Computed values

* Ba3CaFe2O9 (space group P-3m1): r²SCAN largest atomic spin magnetic moment 2.389 μ_B
* Ca₄La (space group R3̄m, rhombohedral), (112̄0)-oriented surface, film thickness 7.6 Å: vdW-DF-C09 DOS within ~0.2 eV of E_F 1.153 states/eV per atom
* ReSTe (space group P1̄, triclinic), isolated sheet, 2 layers thick: r2SCAN+D3(BJ) electron affinity χ 4.14 eV
* ThIn₂PbTe₄ (space group P2/m, monoclinic): HISS calculated maximum gap around the Fermi energy 0.823 eV, calculated HOMO-LUMO gap 0.823 eV
* TaVPt2 (space group C2/m): MS0 DOS within ~0.4 eV of E_F 0.777 states/eV per atom
* ordered Mg₀.₅Zn₀.₅S (space group I4̄2d, tetragonal), neutral S vacancy (VS), 32-atom host supercell: r²SCAN mean radial displacement of the defect's first coordination shell (positive outward) -0.254 Å, maximum atomic displacement in the host lattice 0.551 Å
* Sc₄PtCu₂Al (space group R3̄m, rhombohedral), (112̄0)-oriented surface, film thickness 6.9 Å: PET-MAD-S 1.6 (machine-learned potential) γ_surf 1.43 J/m2
* ordered In₀.₅Al₁.₅NP (space group P3m1, trigonal), Si substituting for Al (SiAl) (site 2 of 3), 1 out of 12: r²SCAN energy of substitution 2.55 eV
* Cu₂Bi₂O₂SSe (space group P4mm, tetragonal): MACE-MPA-0+D3(BJ) (machine-learned potential) single-crystal elastic constant C44 32.21 GPa, Hill-averaged Poisson ratio 0.335
* CaRuC (space group P4/nmm, tetragonal): r²SCAN (remark: doubtful) single-crystal elastic constant C11 171.1 GPa, single-crystal elastic constant C12 70.63 GPa, Hill-averaged Poisson ratio 0.241
* ordered GaP₀.₆As₀.₄ (space group Imm2, orthorhombic): r²SCAN (remark: doubtful) average electron effective mass 0.19 m_0
* KMnF₃ (potassium manganese fluoride) (space group Pnma, orthorhombic): r2SCAN+rVV10 (remark: not the ground state) calculated maximum gap around the Fermi energy 2.069 eV, calculated HOMO-LUMO gap 2.069 eV
* La₂C₂O, (010)-oriented film, around 9 Å in thickness, indices relative to the ordered structure's axes, outermost C exchanged for B: PBEsol electron work function 3.20 eV
* Ca₂LaYGa₄SiGe₃ (space group Cm, monoclinic): r2SCAN+SOC (remark: doubtful: it includes the strain energy of another functional's geometry) formation energy from the elements -0.66 eV per atom
* TaPtZn2 (space group P4mm), (110) surface, 4.0 Å film: r²SCAN ⟨d_NN⟩ 2.616 Å, distance between the top and bottom atomic planes of the slab 2.662 Å, smallest interatomic separation 2.594 Å
* HfMnAu4 (space group P4/mmm), (101) surface, 9.6 Å film: HSE06 DOS within ~0.2 eV of E_F 0.361 states/eV per atom, electron spin polarization in an energy window around E_F -6.47 %, largest atomic spin magnetic moment 4.514 μ_B
* In₄Ga₃P₆As (space group Imm2, orthorhombic), neutral In vacancy (VIn) (site 2 of 4), 28-atom host supercell: sX-LDA (remark: doubtful: the moment doesn't fit the electron count, so bands are partly filled on this k-mesh) calculated maximum gap around the Fermi energy 0.701 eV, calculated HOMO-LUMO gap 0.000 eV, net spin magnetic moment per cell 0.700 μ_B, largest atomic spin magnetic moment 0.069 μ_B
* Ga₂SnTe (space group I4̄2d, tetragonal), (110)-oriented surface, film thickness 13.1 Å: HLE16 electron affinity χ 4.67 eV
* tetragonal strontium titanate, Bi substituting for Sr (BiSr), Bi doping level: 12.5%: optB88-vdW calculated maximum gap around the Fermi energy 2.109 eV, calculated HOMO-LUMO gap 0.000 eV [lab value: undoped SrTiO3 (perovskite, I4/mcm): band gap = 3.26 eV (single crystal, 3 K, optical absorption)]
* RuNi4 (space group Immm): SevenNet-0 (machine-learned potential) polycrystalline shear modulus in the Voigt-Reuss-Hill approximation 72.30 GPa, Young's modulus E in the Hill approximation 197.2 GPa, Hill-averaged Poisson ratio 0.364, longitudinal sound velocity v_l (polycrystalline) 5.894 km s⁻¹, speed of sound (shear waves, polycrystal) 2.725 km s⁻¹, Θ_D (elastic) 405.4 K
* V₃C₂ (space group Cmcm, orthorhombic), (010)-oriented surface, film thickness 9.3 Å: PET-OMat-S (machine-learned potential) γ_surf 3.49 J/m2
* ordered InAs₀.₅Sb₀.₅ (space group Pmc2₁, orthorhombic), neutral In on the Sb site (InSb), relative to the pure elements, supercell of 32 atoms: HSE06 (remark: doubtful: it includes the strain energy of another functional's geometry) formation energy E_f 1.86 eV
* L12-ordered Au₃Cu, (311)-oriented surface, film thickness 6.0 Å: HSE06 electron work function 4.81 eV
* TiVWMn (space group F4̄3m, cubic), (110)-oriented surface, film thickness 10.6 Å: r²SCAN γ_surf 2.82 J/m2
* Ru₆GeSi₅ (space group Pmmm, orthorhombic), neutral Si vacancy (VSi) (site 1 of 3), 24-atom host supercell: r²SCAN DOS within ~0.4 eV of E_F 0.323 states/eV per atom
* Sc₅SiTe₄ (space group I4/m, tetragonal), (100)-oriented surface, film thickness 13.6 Å: r2SCAN+D3(BJ)-ATM DOS within ~0.2 eV of E_F 0.653 states/eV per atom
* MgCd₄HgTe₆ (space group Cm, monoclinic), neutral Te vacancy (VTe) (site 6 of 6), relative to the pure elements, supercell of 36 atoms: vdW-DF (remark: doubtful: it includes the strain energy of another functional's geometry) formation energy E_f 1.25 eV
* Mg₃MoO₆ (space group R3, rhombohedral), Li substituting for Mg (LiMg) (site 1 of 3), 1 out of 21: r²SCAN energy of substitution 3.66 eV
* Ca₂CdSbBi (space group Cmc2₁, orthorhombic): HISS calculated VBM–CBM gap 0.62 eV
* Co₃PtNi₂ (space group P3m1, trigonal), (112̄0)-oriented surface, film thickness 5.1 Å: PBEsol calculated VBM–CBM gap 0.00 eV
* SnGe₂ (space group Pmm2, orthorhombic), Bi substituting for Sn (BiSn) (site 2 of 4), 1 out of 8: HSE06 DOS within ~0.4 eV of E_F 0.176 states/eV per atom
* Y₃RhGa₃Si₂ (space group P6̄2m, hexagonal): r2SCAN-L (remark: doubtful: it includes the strain energy of another functional's geometry) formation energy from the elements -0.79 eV per atom